First-principles data

## ordered ZnS0.5Se0.5 [No. 156], -0.5% uniaxial deformation along [0001]
GGA-PBEsol results
electron effective mass: 0.13 m_e

## ordered In0.5Ga0.5Bi [No. 160], (0001) in-plane biaxial strain of -1.6%
PET-MAD-S 1.6 (machine-learned potential) results
mean atomic volume: 34.5 Å³ per atom

## In8TeS3Se4 [P3m1]
PBE+D3(BJ) results
calculated direct gap Eg,dir: 0.154 eV

## NbWMoSi6 [Fmm2]
rev-vdW-DF2 results
E_form: -0.38 eV atom⁻¹

## WSSe [P-3m1]
GFN1-xTB (tight binding) results
remark: without LO-TO splitting
maximum zone-center phonon frequency (no LO-TO splitting): 426 cm-1
expt.: WSSe (Janus 2H-type monolayer, P3m1): highest zone-centre phonon 420 cm⁻¹ (monolayer, 298 K, Raman)

## TlGaP2 [R3m]
GGA-PBEsol results
ρ_calc: 5.957 g/cm3
average nearest-neighbor distance: 2.415 Å
unit cell dimension a: 4.038 Å
unit-cell edge length c: 19.90 Å
average Ga-site bond length (4 nearest neighbors): 2.413 Å

## tetragonal PTO, (100) plane strained biaxially by +2.4%, remaining dimensions unchanged
GGA-PBE results
average nearest-neighbor distance: 1.996 Å
min. Ti–1NN distance: 1.734 Å
maximum first-shell bond length around titanium: 1.734 Å

## Sr3Co2MoO9 [No. 194]
PBE+U results
unit cell dimension a: 5.500 Å
unit-cell edge length c: 13.70 Å